First-principles data

ordered Mg₀.₅Zn₀.₅Pd [Cmmm] by WC (remark: doubtful: it includes the strain energy of another functional's geometry) -> energy of formation -0.65 eV per atom
NiMoO₃ [R3̄], +2% biaxial strain parallel to (0001), zero out-of-plane strain by PET-OMat-S (machine-learned potential) (remark: doubtful: it relaxed to a cell whose proportions differ from the given one's by over 8%) -> lowest optical phonon at the zone centre (negative if imaginary) -41.94 cm⁻¹
ZrGeO₄ [Cmmm], (001)-plane biaxial strain: +1.5% by MACE-MPA-0 (machine-learned potential) -> volume 11.8 Å³ per atom [experiment: unstrained ZrGeO4 (I41/a): volume 10.41 Å³/atom (diffraction)]
1T-TaS2 [P-3m1], +2.4% biaxial strain in the (0001) plane by r2SCAN+D3(BJ) -> lowest optical phonon at the zone centre (negative if imaginary) 199.6 cm⁻¹
VInF3 [Pm-3m] by HSE -> volume 14.9 Å³ per atom
L12 Fe₃Ge, -3% uniaxial deformation along [111] by BEEF-vdW (remark: without LO-TO splitting) -> top optical phonon 292 cm⁻¹
Ba₂Rh₂Zn [R3̄m], (0001)-plane biaxial strain: -0.8% by GGA-PBEsol -> volume 31.8 Å³ per atom
WVC₂ [Pmm2] by HISS -> transverse speed of sound in a polycrystal 4.454 km/s, elastic Debye temperature 693.9 K
Hf₂WS₃Se₃ [P3m1] by rVV10 -> lowest optical phonon at the zone centre (negative if imaginary) 20.03 cm⁻¹
ordered Sr₂Si₀.₅Ge₀.₅O₄ [F222], +0.75% shear deformation between [100] and [001] by rigid-ion Morse (force field) -> lowest optical phonon at the zone centre (negative if imaginary) 50.54 cm⁻¹
ordered CaMgSe₀.₂₅S₀.₂₅Te₁.₅ [Pm] by r²SCAN (remark: doubtful: the cell and its end members may not have kept one structure) -> energy of mixing from Mg8SeSTe6 and Ca8SeSTe6 in the Pm structure 36.88 meV/atom
CsPbBr₃ [R3̄c], +3% biaxial strain parallel to (0001), zero out-of-plane strain by GGA-PBEsol (remark: without LO-TO splitting) -> top optical phonon 144 cm⁻¹
CuAgSe4O10 [P-1] by HISS -> calculated band gap 2.57 eV
AuFe₂Zn [P4/mmm] by revTPSS -> net moment 1.31 μB per atom
Rb₂BaCd₂O₄ [C2/m] by HSE -> energy of formation -1.42 eV per atom
Pt4Zn [I4/m] by HISS -> density of states within about 0.2 eV of the Fermi level 0.467 states/eV per atom, shear modulus (Hill average) 64.98 GPa, Young's modulus (Hill average) 178.7 GPa, elastic constant C11 296.8 GPa, elastic constant C12 200.4 GPa, elastic constant C13 209.7 GPa
Cu₄Sb [I4/m] by GGA-PBEsol -> lowest optical phonon at the zone centre (negative if imaginary) 106.9 cm⁻¹
TiTaV₂Ge₂ [P4mm] by GGA-PBEsol -> energy of formation -0.54 eV per atom
ordered Na₀.₇₅Li₀.₂₅Cl₀.₅I₀.₅ [C2] by HSE (remark: doubtful: it includes the strain energy of another functional's geometry) -> energy of mixing from Li2ClI and Na2ClI in the I-42d structure 0.242 meV/atom
GeS₂ [I4̄2d], -1.2% uniaxial deformation along [110] by r²SCAN -> volume 24.0 Å³ per atom [experiment: unstrained GeS2 (I-42d): volume 22.88 Å³/atom (diffraction)]
LuSc₂AlO₆ [R3] by r2SCAN+D3(BJ)-ATM -> mean electron mass 1.82 electron masses
ordered LiSn₀.₅Ge₀.₅SeS [Fmm2] by r2SCAN+SOC -> hole mass (harmonic mean over directions) 0.541 m_e
Pb₄SnS₄Se [R3̄m] by PET-MAD-S 1.6 (machine-learned potential) -> shear modulus (Hill average) 26.49 GPa, Young's modulus (Hill average) 68.31 GPa, elastic constant C11 87.96 GPa, elastic constant C12 31.04 GPa, elastic constant C13 43.03 GPa, elastic constant C33 75.99 GPa
LaRh₂PtB [P4/mmm] by r²SCAN -> energy of formation -0.80 eV per atom